First-principles data

formula; space group; system; method; remark; result; experiment
triclinic C10H14MgN4O8; P-1; -; HSE06+D3; -; "lattice parameter a 5.254 angstrom; b lattice parameter 7.277 angstrom; unit-cell edge length c 9.517 angstrom; mass density 1.665 g cm⁻³; nearest-neighbor distance averaged over all atoms 1.140 angstrom; minimum first-shell coordination distance d_min of H 0.972 angstrom"; -
rhombohedral MgPb3Se2Te2; R3m; (10-10)-plane biaxial strain: -2%; PET-OMat-S (machine-learned potential); -; cell volume per atom 30 Å³/atom; -
orthorhombic Yb2Co3NiSi4; C222; -; r2SCAN; -; D(E) averaged from about 0.2 eV below to about 0.2 eV above E_F 0.468 states/eV per atom; -
trigonal V2CrS4Se2; P3m1; (0001)-plane biaxial strain: +1.5%; PBEsol+DMFT; -; "long-time d-shell moment in the paramagnet (maximum over sites) 0.513 Bohr magnetons; maximum equal-time d-shell moment 2.052 Bohr magnetons; mass enhancement m*/m 1.532"; -
Pb2Cd2SSe3; Cm; -; r2SCAN; -; calculated direct band gap 1.186 eV; -
trigonal NaK5P2; P3m1; -; PET-OMat-S (machine-learned potential); -; ΔE_f -0.2 eV per atom; -
monoclinic Rh6SnPb; Cm; -; r2SCAN; -; cell volume per atom 15 Å³/atom; -
monoclinic BaV3O8; C2/m; +2% biaxial strain in (001), no Poisson relaxation; r2SCAN; -; "D(E) averaged from about 0.4 eV below to about 0.4 eV above E_F 0.163 states/eV per atom; spin polarization near the Fermi level 98.23 %; largest single-site spin moment (m_max) 0.911 Bohr magnetons; ΔE vs. the undeformed cell 5.285 meV atom⁻¹; mean biaxial stress (tension positive) 3.095 GPa"; -
cubic cesium lead tribromide; Pm-3m; -; PBEsol; -; calculated energy band gap 1.4 eV; -
rhombohedral Be2Zn5S7; R3m; -; PET-OMAD-S (machine-learned potential); -; bulk elastic modulus 80 GPa; -
rhombohedral MnCo4Te6; R-3; (0001)-plane biaxial strain: -1%; PBEsol; not the ground state; magnetization M 0.3 μ_B/atom; -
monoclinic Cu4BeZnGe2Se6Te2; Pm; +1.6% biaxial strain in (001), no Poisson relaxation; PET-OMat-S (machine-learned potential); -; "ΔE vs. the undeformed cell 4.887 meV atom⁻¹; mean biaxial stress (tension positive) 2.054 GPa"; -
tetragonal ZnY2Cu2; P4/mbm; -; r2SCAN; -; calculated energy band gap 0.0 eV; -
tetragonal NbNi8; I4/mmm; -; r2SCAN; -; calculated energy band gap 0.0 eV; -
monoclinic C20H8S2; P21/c; -; rVV10; -; cell volume per atom 10 Å³/atom; volume = 10.75 Å³/atom (173 K, diffraction)
Mg3La3Pt2Pd; P-62m; -; PET-OMat-S (machine-learned potential); -; bulk elastic modulus 65 GPa; -